DFT results

[r2SCAN+SOC] Co₄DyLaB₂C₂ in Amm2, (1,1) superlattice (remark: not the ground state): density of states within about 0.4 eV of the Fermi energy = 0.502 states/eV per atom, largest on-site spin moment = 4.590 μ_B, largest absolute orbital contribution to an atom's magnetic moment = 0.835 μ_B
[DFT (r2SCAN)] Cu₂SnIn in P6̄m2, (3,3) superlattice: density of states within about 0.4 eV of the Fermi energy = 0.348 states/eV per atom
[DFT (r2SCAN)] CuYMgP₂ in P3m1: electron band mass = 0.46 m_0
[hybrid DFT (HSE06)] Cu₂Gd in Imma: net magnetization = 2.5 μB per atom
[vdW-DF3-opt2] Pd6SnPb in R-3m, 2 + 2 superlattice (remark: doubtful: it includes the strain energy of another functional's geometry): heat of formation = -0.4 eV atom⁻¹
[mBEEF] MoPt2-type Ni₂V: mean atomic volume = 11 Å³/atom [observed: volume 11.57 Å³/atom (diffraction)]
[DFT (r2SCAN)] MoNbB₄ in P6/mmm, (1,1) superlattice: density of states within about 0.4 eV of the Fermi energy = 0.378 states/eV per atom
[PET-OMat-S (machine-learned potential)] Rh₃RuZr₄ in Amm2: mean atomic volume = 18 Å³/atom
[DFT-PBEsol] LaKF4 in P4/mmm: E_onset (α = 10 μm⁻¹) = 7.073 eV, 589 nm reflectivity = 5.062 %, optical constant n at 589 nm = 1.581, extinction coefficient k at 589 nm = 0.000, optical constant n at 193 nm = 1.822, extinction coefficient k at 193 nm = 0.000
[HSE06+D3] GaAlSeS in P3m1: mean atomic volume = 24 Å³/atom
[DFT (r2SCAN)] SnPb₃Se₂S₂ in Pmm2, (1,1) superlattice: mean bond length at the Se site for 6-fold coordination = 3.042 Å
[DFT (r2SCAN)] germanium phosphide (GeP), two-dimensional crystal, bilayer, 180° twist, P on top of Ge: calculated minimum vertical band gap = 2.006 eV
[DFT-PBEsol] Cs2MnCdBr6 in P-6m2, 2 + 2 superlattice (remark: not the ground state; doubtful): directional harmonic mean hole mass ⟨1/m_h*⟩⁻¹ = 1.558 m_0
[PET-MAD-S 1.6 (machine-learned potential)] GaAlRh₂ in R3̄m, (2,2) superlattice: B_0 = 182 GPa
[PET-OMat-S (machine-learned potential)] NiCo3Al2 in P4/mmm: mean atomic volume = 11 Å³/atom
[DFT-PBEsol] Pt₄Ta₂Zr₂SiGe₃ in P1, (2,2) superlattice: mean atomic volume = 16 Å³/atom
[DFT (r2SCAN)] Cu₄Pd₆ZnMg in P3̄m1, (1,1) superlattice: calculated energy band gap = 0.0 eV
[DFT-PBEsol] PbSnSb₂O₄ICl in Cm, (2,2) superlattice: B_0 = 42 GPa
[DFT (r2SCAN)] RhIrTi in P2/m, (1,1) superlattice: heat of formation = -0.8 eV atom⁻¹
[r2SCAN+rVV10] TiCu5 in Cmmm: heat of formation = 0.0 eV atom⁻¹
[Stillinger-Weber (force field)] Zn₃Cd₃SeSTe₄ in Pm, (1,1) superlattice: Voigt–Reuss–Hill shear modulus = 25.23 GPa, E_VRH = 65.95 GPa, highest zone-center phonon frequency of the computed cell = 386.0 cm-1, ν_VRH = 0.307, polycrystalline P-wave velocity = 4.013 km/s, v_t (polycrystal) = 2.118 km/s
[DFT-PBEsol] CdSiN₂ in I4̄2d: mean atomic volume = 12 Å³/atom
[DFT (r2SCAN)] Al₄CoFe₂ in I4/mmm (remark: doubtful: the average over energy may be far from the value at the Fermi level itself, and can even change the other way): density of states within about 0.4 eV of the Fermi energy = 0.687 states/eV per atom
[SCAN] Mn₂TaHf in P4/mmm: net magnetization = 0.1 μB per atom
[DFT (LDA)] Co₂Mn₂SiGe in P3̄m1, (2,2) superlattice: MCA energy density (+ easy axis, − easy plane) = -0.181 MJ/m³, orbital magnetic moment μ_L of the most magnetic species = 0.016 μ_B, ν_VRH = 0.341, polycrystalline P-wave velocity = 6.388 km/s, v_t (polycrystal) = 3.138 km/s, Debye characteristic temperature from elastic data = 473.1 K
[AFQMC] BaKP in F4̄3m: B_0 = 26 GPa
[DFT-PBEsol] SnPdCu in I4/mmm: Debye characteristic temperature from elastic data = 260.9 K
[SCAN] Cu₂Co₂NbTi in P3̄m1: density of states within about 0.4 eV of the Fermi energy = 0.908 states/eV per atom
[rev-vdW-DF2] AgPO₂ in Pm: mean atomic volume = 15 Å³/atom
[DFT (r2SCAN)] HgCdS₂ in P4/mmm, (1,1) superlattice: mean atomic volume = 21 Å³/atom
[hybrid DFT (HSE06)] Nb3TaTiMo2 in R-3m, 2 + 2 superlattice: mean atomic volume = 17 Å³/atom
[MACE-MPA-0 (machine-learned potential)] MnNbCo4 in F-43m, 1 + 1 superlattice: mean atomic volume = 12 Å³/atom